Q: What does r²SCAN+SOC give for Si5C [P-6m2, No. 187]?
A: The volume per atom is 16.7 Å³ per atom.

Q: What does r2SCAN give for Ba2SrRuS6 [I4/m] (remark: without LO-TO splitting)?
A: The highest Γ-point phonon frequency is 373 cm-1.

Q: What does PBEsol give for Na2MnSnI6 [R3, No. 146]?
A: The volume per atom is 35.9 Å³ per atom.

Q: What does r2SCAN give for LaNbSi3 [P63/mmc, No. 194]?
A: The basal-plane ρ_e-ph at 300 K is 64.17 μΩ-cm, the ρ_ph(300 K) along c is 48.71 μΩ-cm, the electron-phonon coupling strength λ is 0.671 and the mean free path of electrons at 300 K is 4.486 nm.

Task: estimate the r2SCAN result for MgSeO4 (magnesium selenate) [I-4, No. 82].
Answer: effective mass of electrons 0.67 m0

Task: estimate the PET-OMat-S (machine-learned potential) result for Hf2ZrCo3Zn3In3 [Imm2].
Answer: speed of sound (shear waves, polycrystal) 1.975 km s⁻¹ and θ_D from elastic constants 260.6 K

Task: estimate the rev-vdW-DF2 result for GaBNAs [P-6m2] (at 0.5 GPa).
Answer: volume per atom 16.0 Å³ per atom

Task: estimate the PBEsol result for Cu6SnWSe4S4 [Imm2, No. 44].
Answer: lowest zone-center optical phonon frequency (negative if imaginary) 46.04 cm-1

Q: What does PBEsol give for Cd5S4Te [I-4m2]?
A: The formation energy from the elements is -0.57 eV/atom.

Q: What does r2SCAN give for GaAl2N3 [P-3m1, No. 164] (at 6 GPa)?
A: The length of lattice vector a is 2.878 Å, the length of lattice vector c is 7.056 Å, the theoretical density is 5.438 g/cm3, the average nearest-neighbor distance is 2.024 Å, the shortest N nearest-neighbour distance is 2.012 Å and the distance from N to its farthest first-shell neighbor is 2.073 Å.

Q: What does PET-OMAD-S (machine-learned potential) give for ordered NaAgBr1.5I0.5 [P4/mmm, No. 123]?
A: The Hill-averaged shear modulus G_H is 11.35 GPa, the VRH-averaged elastic modulus E is 30.53 GPa, the highest zone-center phonon frequency of the computed cell is 209.3 cm-1, the ν_VRH is 0.345, the polycrystalline P-wave velocity is 3.058 km s⁻¹ and the speed of sound (shear waves, polycrystal) is 1.488 km s⁻¹.

Q: What does r2SCAN give for tetragonal scheelite BiVO4 [I41/a] (-3% biaxial strain in the (110) plane)?
A: The volume per atom is 12.3 Å³ per atom.
Experiment gives unstrained BiVO4 (Pbcn) a volume of 13.51 Å³/atom (diffraction).

Task: estimate the PET-OMAD-S (machine-learned potential) result for ordered Ga0.5Al1.5AsBi [Cm, No. 8].
Answer: bulk modulus B_0 52 GPa

Q: What does PBEsol give for Nb3Mo2Ru [P4/mmm]?
A: The elastic constant C33 is 412.7 GPa, the elastic constant C44 is 57.45 GPa, the unscreened plasma energy averaged over polarisation directions is 5.851 eV, the Drude plasma frequency for light polarized in the basal plane is 6.224 eV, the unscreened plasma frequency along c is 5.023 eV and the direction-averaged resistivity scaling figure of merit (ρ_0λ) is 8.082 10⁻¹⁶ Ω m².

Q: What does HSE06 give for SrClBr [R-3m, No. 166]?
A: The calculated minimum direct band gap is 6.164 eV.

Q: What does r2SCAN give for Au2HgSnSeTe3 [Cm] (remark: doubtful: this method may have relaxed the cell to another structure than the given one; without LO-TO splitting)?
A: The highest Γ-point phonon frequency is 207 cm-1.

Q: What does PBEsol give for C11b Ti2Pd?
A: The lowest zone-center optical phonon frequency (negative if imaginary) is 157.0 cm-1.

Task: estimate the HISS result for MnAl2 [P6/mmm] (remark: not the ground state).
Answer: net spin moment 1.29 μB per atom

Task: estimate the r2SCAN result for ordered SrZn1.5Hg0.5Al2 [Amm2, No. 38].
Answer: N(E) within ~0.4 eV of E_F 0.335 states/eV per atom, highest zone-center phonon frequency of the computed cell 262.6 cm-1 and mixing energy relative to SrZn2Al2 and SrHg2Al2 in the I4/mmm structure -6.631 meV/atom

Q: What does r2SCAN give for TiAu5 [Cmmm] (at 15 GPa)?
A: The net spin moment is 0.16 μB per atom.

Task: estimate the LDA result for NbNi [Pmma, No. 51].
Answer: N(E) within ~0.2 eV of E_F 1.034 states/eV per atom and average band velocity magnitude at E_F 3.207 10⁵ m/s

Q: What does r2SCAN give for SrNbIr2Al [I-4m2]?
A: The basal-plane ρ_e-ph at 300 K is 57.57 μΩ-cm, the ρ_ph(300 K) along c is 65.29 μΩ-cm, the electron-phonon coupling strength λ is 0.511 and the mean free path of electrons at 300 K is 3.241 nm.

Task: estimate the MS2 result for ordered MgSb1.25As0.75 [P1, No. 1].
Answer: formation energy from the elements -0.21 eV/atom

Q: What does revTPSS give for ScInGaAl [Pmmm, No. 47]?
A: The N(E) within ~0.2 eV of E_F is 0.433 states/eV per atom.

Task: estimate the HSE06 result for BaMnSO [P21/m] (+2% biaxial strain in the (010) plane).
Answer: distance from Mn to its farthest first-shell neighbor 1.986 Å and ε_zz (z normal to the (010) plane) -0.660 %

Q: What does PBEsol give for HfAgNiCu [Pmmm, No. 47]?
A: The bulk modulus B_0 is 150 GPa.

Q: What does r2SCAN give for PdNi4Zn5 [P4/mmm, No. 123]?
A: The basal-plane ρ_e-ph at 300 K is 5.289 μΩ-cm, the ρ_ph(300 K) along c is 3.706 μΩ-cm, the electron-phonon coupling strength λ is 0.144 and the mean free path of electrons at 300 K is 26.18 nm.

Q: What does B1WC give for ordered Ga0.5Al0.5N [R-3m, No. 166] (+0.75% uniaxial strain along [0001])?
A: The calculated VBM–CBM gap is 3.23 eV.

Q: What does PBEsol give for Ir4As4TeSe3 [R3]?
A: The static relative permittivity is 22.9.

Task: estimate the HSE06 result for Sc2ZrCu3 [P4/mmm, No. 123].
Answer: calculated VBM–CBM gap 0.00 eV

Q: What does LDA give for LiCd2GaS4 [I-42m, No. 121] (-3% biaxial strain in the (001) plane)?
A: The E_strained − E_unstrained is 6.550 meV/atom and the average in-plane stress (tensile positive) is -1.608 GPa.

Task: estimate the LDA result for CaMgVI6 [P312].
Answer: formation energy from the elements -1.41 eV/atom